Compound  Symmetry  Case  Theory  Volume [Å³ per atom]  observed
orthorhombic TaRh2  Cmcm, no. 63  -  DFT (r2SCAN)  15  -
IrNi  Pm-3m  -  DFT (LDA)  12  -
orthorhombic ordered CsPbICl1.5Br0.5  Amm2, no. 38  -  r²SCAN+SOC  40  -
tetragonal AlGa2PAs2  I-4m2, no. 119  +3% uniaxial strain along [100]  DFT-PBEsol  22  -
orthorhombic Cd2TiSe2S2  Fmm2, no. 42  -  PET-OMAD-S (machine-learned potential)  26  -
hexagonal lithium peroxide  P63/mmc, no. 194  +1.6% biaxial strain in the (10-10) plane  DFT (r2SCAN)  8  unstrained LiO (P63/mmc): volume 8.47 Å³/atom (diffraction)
trigonal TiMoHfC3  P3m1, no. 156  -  hybrid DFT (HSE06)  14  -
rhombohedral ordered BaMg1.5Zn0.5  R-3m, no. 166  -  HSEsol  31  -